Simulation summary

crystal	space group	functional	remark	result	experimental value
L12 ScIr3	Pm-3m	r2SCAN, for the best-conducting or the mean polarisation	-	lowest plasmon energy for the most conductive or the average polarisation 12.85 eV	-
Cs3AsO4	Imm2	PBE0	-	mean atomic volume 24.4 Å3/atom	Cs3AsO4 (Pnma): volume 23.30 Å³/atom (diffraction)
ScCrC2	#59	DFT-r2SCAN	the magnetic order is undecided	net magnetic moment μ 0.28 μ_B/atom	-
Sr6Si2NH	#148	DFT-r2SCAN	-	electron DOS mass 0.58 m_e; lightest principal electron mass 0.34 m_e; effective electron mass mn* in the direction of largest mass 0.35 m_e; splitting between the lowest and next conduction bands at the conduction band minimum 0.00 eV; hole density-of-states effective mass 0.78 m_e; effective hole mass mh* along the direction of smallest mass 0.38 m_e	-
hexagonal Li3P	P63/mmc	DFT-r2SCAN	-	density 1.47 g/cm^3; energy above the convex hull of competing phases -114 meV per atom; E_coh per atom 2.83 eV/atom	density 1.43 g/cm³ (hexagonal)
Tl2I3Br	#12	r2SCAN, of the electrons alone, at long wavelengths	-	n_max − n_min 0.926; n 2.565	-
K2NiPt2Te4	#69	r2SCAN+rVV10	-	enthalpy of formation -0.58 eV/atom	-
Ca2SbI	R-3m	a fit to the RPA's screening (on r2SCAN's bands)	-	screening parameter μ 1.15 Å⁻¹	-
Cu3Be4As	Im-3m	DFT-r2SCAN	-	mean atomic volume 10.4 Å3/atom	-
barium hydride iodide	#129	DFT-HSE06	-	computed VBM–CBM gap 3.67 eV	-
AlAsO4	I41md	DFT-r2SCAN	-	enthalpy of formation -2.15 eV/atom	AlAsO4 (P3121): formation enthalpy -1431.1 kJ/mol (298.15 K)
K3Ta3V2O14	#157	DFT-r2SCAN	-	mean atomic volume 13.9 Å3/atom	-